Simulation summary

When SrNiGe (space group C2/m) is calculated with r2SCAN, the volume per atom is 23 A^3/atom. As measured, SrNiGe (Pnma) has a volume of 22.71 Å³/atom (293 K, diffraction). We ran r2SCAN shifted to the HSE06 gap on MgCd(NO$_{2}$)$_{4}$·2H$_{2}$O (space group C2/c) and found that its refractive index for 589 nm light polarised parallel to the b-axis is 1.53, its n (λ = 589 nm, E at 4° to a) is 1.64 and its refractive index at 589 nm for light polarized nearly perpendicular to the ab plane is 1.65. When Na2LiMnF6 (space group P21/c) is calculated with r2SCAN+U, the effective mass m$_{n}$* for electrons 8° away from the c axis is 19 m0 and the electron mass parallel to the b-axis is 32 m0. We ran r2SCAN on ScAu6Si2 (space group P4/mmm) and found that its 3d-projected local density of states at the Fermi level per eV per scandium atom is 0.72, its 5d-projected local density of states at the Fermi level per eV per gold atom is 0.083 and its 3p-projected local density of states at the Fermi level per eV per silicon atom is 0.20. We ran r2SCAN+rVV10 on C15H16N2O5 (space group P21) and found that its E$_{form}$ is -0.3 eV atom⁻¹. We ran r2SCAN on La$_{6}$Ni$_{3}$Cu (space group P2$_{1}$/m) and found that its Cu 3d electron count per atom (filled states) is 9.7 and its DOS-weighted average of E − E$_{F}$ over occupied Cu 3d states is -3.30 eV. We ran r2SCAN on Cu3AgIn (space group C2/m) and found that its ρ × λ (worst axis) is 15.1 ×10⁻¹⁶ Ω m². We ran r2SCAN on Sm$_{2}$Ni$_{2}$In (space group Cmmm) and found that its small-sphere absorption in water over the 400–700 nm range is 18 μm²/μm³ and its small-sphere absorption in water over the 700–1350 nm range is 5.7 μm²/μm³. When KBiGa$_{2}$I$_{6}$ (space group R3) is calculated with r2SCAN+rVV10, the occupied Ga 4s band center relative to the valence band maximum is -4.01 eV, the Ga 4p electron count per atom (filled states) is 1.2, the I 5p electron count per atom (filled states) is 5.3 and the occupied I 5p band center relative to the valence band maximum is -2.60 eV. We ran r2SCAN+rVV10 on Ba2LaMnSe5 (space group Cmc21) and found that its volume per atom is 30 A^3/atom. When Ta$_{5}$Rh (space group Cmmm) is calculated with r2SCAN, the volume per atom is 17 A^3/atom. We ran r2SCAN+U+rVV10 on CuFeBr$_{4}$ (space group I$\bar{4}$) and found that its volume per atom is 28 A^3/atom. When K$_{2}$TlUS$_{4}$ (space group P2/m) is calculated with HSE06, the calculated E$_{g}$ is 1.6 eV. When CsCo2PdBr8 (space group R-3) is calculated with r2SCAN+U+rVV10, the Cs 5p electron count per atom (filled states) is 6.0, the occupied Cs 5p band center relative to the valence band maximum is -7.12 eV, the Co 3d electron count per atom (filled states) is 7.3, the occupied Co 3d band center relative to the valence band maximum is -3.80 eV, the Pd 4d electron count per atom (filled states) is 8.7 and the occupied Pd 4d band center relative to the valence band maximum is -3.31 eV. When Ca$_{5}$Ga$_{4}$Al (space group P4/mmm) is calculated with r2SCAN, the imaginary dielectric function ε$_{2}$ (interband only) at 0.5 eV is 5.2, the imaginary dielectric function ε$_{2}$ (interband only) at 0.75 eV is 8.5, the imaginary dielectric function ε$_{2}$ (interband only) at 1 eV is 12, the imaginary dielectric function ε$_{2}$ (interband only) at 1.25 eV is 15, the imaginary dielectric function ε$_{2}$ (interband only) at 1.5 eV is 19 and the imaginary dielectric function ε$_{2}$ (interband only) at 2 eV is 12. When Ti11CuP8 (space group Pbam) is calculated with r2SCAN, the avg. Bader charge (Ti) is 1.34 e, the avg. Bader charge (Cu) is -0.46 e and the avg. Bader charge (P) is -1.78 e.